{"formula": "FePtPdNi", "sg": "Pmmm", "case": "+2% biaxial strain in the (001) plane", "xc": "PBE", "density of states within about 0.2 eV of the Fermi energy [states/eV per atom]": 0.891, "average Fermi velocity [10⁵ m/s]": 2.870, "spin polarization around the Fermi energy [%]": -58.33, "maximum spin magnetic moment on a single atom [μ_B]": 3.203, "E_strain [meV per atom]": 7.755, "average in-plane stress (σ_xx + σ_yy)/2 (tensile > 0) [GPa]": 4.381}
{"formula": "ScNbO4", "sg": "P21", "xc": "PBE", "remark": "doubtful", "m_h* (harmonic average over directions) [m0]": 1.720}
{"formula": "Li2InCd", "sg": "Fm-3m", "case": "at 2 GPa", "xc": "PET-OMat-S (machine-learned potential)", "longitudinal sound speed in the polycrystalline material [km/s]": 3.492, "transverse sound velocity v_t of the polycrystalline aggregate [km/s]": 1.993, "Debye temperature (elastic) [K]": 253.0}
{"formula": "full-Heusler LiRhGa₂", "xc": "CHGNet 0.3.0 (machine-learned potential)", "volume per atom [Å^3/atom]": 14.2, "expt.": "volume 13.55 Å³/atom (diffraction)"}